Calculated properties

Task: estimate the WC result for calcite CaCO3 [R-3c].
Answer: volume 12 Å³ per atom
Experimentally, it has a volume of 12.23 Å³/atom (298 K, diffraction).